Calculated properties

- c-boron phosphide: HSE06 (remark: without LO-TO splitting) top zone-centre optical mode 843 1/cm [measured: highest zone-centre phonon = 794 cm⁻¹ (zinc blende, 300 K, Raman scattering)]
- BaMg2Sb2 (P-3m1): r²SCAN+rVV10 (remark: without LO-TO splitting) top zone-centre optical mode 246 1/cm
- Mg3AlN3 (R3m): r²SCAN (remark: without LO-TO splitting) top zone-centre optical mode 733 1/cm
- monoclinic MgCdZnP2 (P2/m): r²SCAN (remark: without LO-TO splitting) top zone-centre optical mode 316 1/cm
- monoclinic NaY(IO3)4 (Cc): r²SCAN+rVV10 (remark: without LO-TO splitting) top zone-centre optical mode 844 1/cm
- Pb2(BO3)F (P1): r²SCAN (remark: without LO-TO splitting) top zone-centre optical mode 1270 1/cm
- tetragonal SrB2C2 (I4/mcm): r²SCAN+rVV10 (remark: without LO-TO splitting) top zone-centre optical mode 1253 1/cm
- orthorhombic LiSrP (Pnma): r²SCAN+rVV10 (remark: without LO-TO splitting) top zone-centre optical mode 382 1/cm
- AgCuS (Cmcm): r²SCAN (remark: without LO-TO splitting) top zone-centre optical mode 303 1/cm
- monoclinic NaPb2SbTe4 (C2/m): r²SCAN (remark: without LO-TO splitting) top zone-centre optical mode 147 1/cm
- rhombohedral Ce5Sm2O13 (R3m): r²SCAN (remark: without LO-TO splitting) top zone-centre optical mode 605 1/cm
- Ta2O4ICl (Amm2): r²SCAN (remark: without LO-TO splitting) top zone-centre optical mode 834 1/cm